* cubic calcium zirconium oxide (Ca6ZrO8) (Fm-3m): an optimally tuned hybrid with spin-orbit coupling computed band gap 6.94 eV
* monoclinic SnS2O6F2 (P21/c): HSE06 computed band gap 5.62 eV
* CaPb2O3 (Pnma): HSE06+D3 computed band gap 2.54 eV
* tetragonal Sc-Ir compound Sc3Ir2 (I4/mmm): r2SCAN+rVV10 computed band gap 0.00 eV
* triclinic hafnium titanium oxide (HfTi3O8) (P-1): HSE06 computed band gap 4.06 eV
* wurtzite magnesium telluride: HSE06+D3 computed band gap 3.57 eV [experiment: band gap 3.49 eV (β, wurtzite, direct)]
* orthorhombic yttrium platinum oxide (Y3PtO) (Cmcm): HSE06 computed band gap 0.00 eV
* YVO2(SeO3)2 (P21/c): HSE06 computed band gap 4.15 eV [experiment: YVO2(SeO3)2 (Aem2): band gap 2.7 eV (powder, UV-vis diffuse reflectance)]
* cubic Ga8Sb7As (F-43m): r2SCAN+rVV10 computed band gap 0.00 eV
* tetragonal magnesium cadmium sulfide (MgCdS2) (P-4m2): DD-r2SCANH with spin-orbit coupling computed band gap 3.96 eV
* hexagonal GdScO3 (gadolinium scandate) (P63cm): r2SCANh computed band gap 4.49 eV
* HgCdTe2 (R3m): HSE06 computed band gap 0.59 eV